First-principles data

[PET-OMAD-S (machine-learned potential)] monoclinic Ta4 W3 (Cm): mean atomic volume = 16.7 A^3/atom
[DFT-LDA] SrHOCl (P63mc), I substituting for Cl, 1 in 8 (remark: doubtful: it includes the strain energy of another functional's geometry): substitution energy = 1.23 eV
[r²SCAN] CrFe2Rh3 (Cmmm), (010) surface, 11.2 Å film (remark: doubtful: it includes the strain energy of another functional's geometry): γ_surf = 1.79 J/m^2
[GGA-PBEsol] (110)-oriented tetragonal C1 N3 Nb2 Ti2 surface (P4mm), 6.5 Å film: D(E) averaged from about 0.2 eV below to about 0.2 eV above EF = 0.455 states/eV per atom
[r²SCAN] orthorhombic As1 Ge1 Y2 (Cmcm): mean atomic volume = 23.9 A^3/atom
[r2SCAN+SOC] Ba10Bi4O3 (I4/mmm), In substituting for Bi (9-fold site), 1 in 8 (remark: doubtful: it includes the strain energy of another functional's geometry): substitution energy = 1.38 eV
[r²SCAN] (101)-oriented tetragonal Bi3 C2 Sc6 surface (I4/mmm), 13.0 Å film: D(E) averaged from about 0.2 eV below to about 0.2 eV above EF = 0.462 states/eV per atom
[PBEsol+D3(BJ)] BaZnAlSi2 (I-4m2), (100) surface, 4.4 Å film: vacuum work function = 3.36 eV
[HSE06+D3(BJ)] Ga2TeSe (P-6m2), neutral Te vacancy, 32-atom cell: calculated largest eigenvalue gap in the neighborhood of the Fermi level = 0.558 eV, calculated energy gap between occupied and unoccupied states = 0.558 eV [observed: GaTe0.5Se0.5 (alloy, monoclinic, C2/m): band gap = 1.8 eV (nanostructure, photoluminescence)]
[PET-MAD-S 1.6 (machine-learned potential)] orthorhombic Ag1 Cu3 Fr3 Rb1 (Fmmm): formation energy = 0.50 eV atom⁻¹
[GGA-PBEsol] Sc3CuAl2, (101) film, about 12 Å thick ({310} on the underlying cubic axes): calculated bandgap = 0.00 eV
[r²SCAN] trigonal Cs1 H1 Na1 P1 (P3m1), substitutional Mg on the Na site (Mg_Na), 1 in 9: substitution energy = 0.61 eV
[r²SCAN] hexagonal Ba1 Ga2 Ir1 (P63/mmc), neutral H interstitial defect (H_i), 32-atom cell: D(E) averaged from about 0.4 eV below to about 0.4 eV above EF = 0.602 states/eV per atom
[r²SCAN] Hf2 S5 Se1 Sn1, freestanding sheet: a = 3.677 Å, unit-cell edge length b = 19.20 Å, out-of-plane distance between the outermost atoms = 3.205 Å
[GGA-PBEsol] AgGa2Se4 (P-42m), Cu substituting for Ag, 1 in 4: substitution energy = -0.23 eV
[r2SCAN+SOC] (110)-oriented tetragonal ordered Hf0.5Zr0.5Ag surface (P4mm), 4.8 Å film: calculated bandgap = 0.00 eV
[r2SCAN+SOC] Mg12In3Ga (P4/mmm), Au substituting for Mg (site 4 of 5), 1 in 48 (remark: doubtful: it includes the strain energy of another functional's geometry): substitution energy = -0.78 eV
[MACE-MPA-0 (machine-learned potential)] monoclinic Br1 Cl1 Cs2 O6 U2 (Pm): G_VRH = 9.49 GPa, Hill-averaged Young's modulus = 24.76 GPa, highest zone-center phonon frequency of the computed cell = 814.8 cm^-1, energy relative to the composition-weighted average of CsUO3Cl and CsUO3Br in their P21/m forms = 3.034 meV per atom, νH = 0.305, polycrystalline longitudinal sound velocity = 2.524 km/s
[r²SCAN] orthorhombic Al5 As1 P1 Sb3 (Imm2): hole effective mass mh* harmonically averaged over directions = 0.249 m_e
[r2SCAN+rVV10] RbP2H3O6 (P-1), Se substituting for P (site 2 of 2), 1 in 4 (remark: doubtful: it includes the strain energy of another functional's geometry): substitution energy = 5.91 eV
[HSE] monoclinic Al3 As3 In1 Sb1 (C2), neutral As vacancy (V_As) (next to 2 Al and 2 In), 48-atom cell: calculated energy gap between occupied and unoccupied states = 0.000 eV
[SCAN+rVV10] (101)-oriented tetragonal Cu2 Pd1 Y3 surface (P4/mmm), 9.8 Å film (remark: doubtful: it includes the strain energy of another functional's geometry): γ_surf = 1.57 J/m^2
[r²SCAN] monoclinic C2 Hf1 Nb2 (C2/m), substitutional Zr on the Hf site (Zr_Hf), 1 in 7: D(E) averaged from about 0.4 eV below to about 0.4 eV above EF = 0.314 states/eV per atom
[r²SCAN] (001)-oriented monoclinic Co1 Ge1 Zr2 surface (P21/m), 13.7 Å film: γ_surf = 1.77 J/m^2
[r²SCAN] rhombohedral As4 In7 P1 Sb2 (R3m), neutral As-on-In antisite defect (As_In) (site 3 of 7), 42-atom cell, from the pure elements: defect formation enthalpy ΔHf = 1.40 eV
[DFT-LDA] orthorhombic In2 O5 Ti1 (Cmcm), neutral Ti interstitial (Ti_i), 32-atom cell: calculated largest eigenvalue gap in the neighborhood of the Fermi level = 1.282 eV, calculated energy gap between occupied and unoccupied states = 0.091 eV
[DFT-LDA] hexagonal Bi2 Sr6 Zn1 (P-62m): D(E) averaged from about 0.2 eV below to about 0.2 eV above EF = 0.585 states/eV per atom
[GGA-PBEsol] (101)-oriented tetragonal Sn2 V1 surface (I4/mcm), 10.3 Å film: vacuum work function = 4.36 eV
[GGA-PBEsol] trigonal C3 Hf2 Zr1 (P-3m1), neutral C vacancy (V_C) (site 3 of 4), 36-atom cell: D(E) averaged from about 0.4 eV below to about 0.4 eV above EF = 0.158 states/eV per atom
[DFT-LDA] (100)-oriented tetragonal Pt1 Ta2 surface (I4/mcm), 12.7 Å film: D(E) averaged from about 0.2 eV below to about 0.2 eV above EF = 0.996 states/eV per atom
[DFT-LDA] tetragonal O6 Ta2 V1 (P42/mnm) (remark: not the ground state): max. atomic spin moment ms = 2.183 Bohr magnetons
[HSE] monoclinic Mo3 S6 Te2 W1 (Pm), substitutional Fe on the Mo site (Fe_Mo) (site 1 of 3), 1 in 6: calculated energy gap between occupied and unoccupied states = 0.031 eV, net spin magnetic moment per cell = 2 Bohr magnetons, max. atomic spin moment ms = 3.159 Bohr magnetons